Simulation summary

r2SCAN predicts that ZrHfAl4C5 [#160] has a N(E) within ~0.4 eV of EF of 0.135 states/eV per atom.

PBE+D3 gives a neutral Te-on-Ga antisite (site 4 of 4) in Ga4TeSeS2 [P3m1] (32-atom cell, from the pure elements) (remark: doubtful: it includes the strain energy of another functional's geometry) a formation enthalpy of 3.08 eV.

PBEsol predicts that the (100) surface of TiNbGe2Si2 [C2] (8.5 Å film) has an E_vac − EF of 4.29 eV.

PBEsol gives MnBe2(10-10) [#194] (thickness t = 7.1 Å) (remark: doubtful) a N(E) within ~0.2 eV of EF of 0.786 states/eV per atom.

PET-MAD-S 1.6 (machine-learned potential) predicts that ordered Ge0.25Si0.75 [#12] has a V/N of 20.8 Å³/atom.

HSE06 gives Ge2Sb2Te5(100) [#2] (thickness t = 10.2 Å) a computed smallest valence-to-conduction band gap at the same k-point of 0.788 eV. In the lab, bulk Ge2Sb2Te5 (alloy, P-3m1) shows an optical gap of 0.5 eV (optical absorption edge).

PBEsol predicts that PtMnSb(110) [#216] (thickness t = 11.0 Å) has a net magnetic moment μ of 1.37 μB per atom.

PET-OMat-S (machine-learned potential) predicts that the (010) surface of TaWN2 [Cm] (4.5 Å film) has a surface energy γ of 1.28 J/m2.

PBE gives ordered In0.8Ga0.2As [#44] a computed energy band gap of 0.00 eV. In the lab, In0.8Ga0.2As (alloy, zinc blende, F-43m) shows a band gap of 0.52 eV (film, 300 K, photoluminescence).

r2SCAN predicts that ordered Zr0.5Ti0.5C [#123] has a N(E) within ~0.2 eV of EF of 0.134 states/eV per atom.

LDA gives the (11-20) surface of YAlO3 [R-3c] (5.3 Å film) (remark: doubtful: it includes the strain energy of another functional's geometry) a surface energy γ of 1.57 J/m2.

PBEsol predicts that the (010) surface plane of lautite (CuAsS) (thickness t = 3.8 Å) has a conduction band minimum below the vacuum level of 4.99 eV.